rhombohedral double perovskite Ba2BiTaO6 (P = 4 GPa) was studied in GW (G0W0 from PBEsol), where its calculated band gap equals 3.47 eV. When Ba2BiTaO6 (R-3) is measured, the band gap is 3.2 eV (film, 40 nm, optical absorption).
BaSrHfS4 (space group Cmmm) was studied in PBEsol (remark: doubtful), where its orientationally averaged effective hole mass (harmonic average) equals 0.821 mₑ.
Within r²SCAN, CaMg5Se6 (space group C2/m) is found to have an orientationally averaged effective hole mass (harmonic average) of 0.413 mₑ.
Rh4CoNiAl6 (space group C2/m, monoclinic) was studied in r²SCAN, where its density of states within about 0.4 eV of the Fermi energy equals 0.427 states/eV per atom, its Hill shear modulus equals 86.54 GPa, its aggregate Young's modulus Y (VRH) equals 227.4 GPa, its Poisson's ratio (Voigt–Reuss–Hill average) equals 0.314, its speed of sound (longitudinal, polycrystalline) equals 6.507 km s⁻¹ and its v_t (polycrystal) equals 3.391 km s⁻¹.
Within HISS, V3Fe (space group Pm-3n, cubic) is found to have a density of states within about 0.2 eV of the Fermi energy of 0.532 states/eV per atom, a single-crystal elastic constant C11 of 471.4 GPa, a single-crystal elastic constant C12 of 168.2 GPa and a single-crystal elastic constant C44 of -3.41 GPa.
Within LDA, TaNiGe (space group P4/nmm) is found to have a calculated band gap of 0.00 eV.
SrCa2TeN4 (space group Pmn21, orthorhombic) was studied in PET-MAD-S 1.6 (machine-learned potential) (remark: without LO-TO splitting), where its highest phonon wavenumber at q = 0 (without LO–TO splitting) equals 708 cm^-1.
Within WC, K3BSb2 (space group C2/c, monoclinic) (at the lattice parameters of K3BAs2) is found to have a calculated band gap of 1.10 eV.
Within PBEsol, NiAs-type VS (space group P63/mmc) (at 7.5 GPa) is found to have a V/N of 12.3 A^3/atom. Experiment gives VS (P63/mmc) at ambient pressure a volume of 14.21 Å³/atom (diffraction).
SrLaPt2P2 (space group P-3m1) was studied in r²SCAN, where its density of states within about 0.2 eV of the Fermi energy equals 0.197 states/eV per atom.
GaAlP2 (space group P3m1, trigonal) was studied in HSE06, where its V/N equals 20.5 A^3/atom.
Sc2SnTe (space group I-42d, tetragonal) was studied in revM06, where its calculated min. direct gap equals 2.168 eV.